Calculated properties

Within PBEsol+D3, monoclinic LaAlO3 (C2/c, No. 15) is found to have a calculated minimum direct band gap of 4.535 eV. In experiments on LaAlO3 (R-3c), the band gap is 5.6 eV (single crystal, optical measurement).

the orthorhombic CdGaNO(110) surface (Pca21, No. 29) (thickness t = 8.9 Å) was studied in DFT-LDA, where its calculated minimum direct band gap equals 0.776 eV.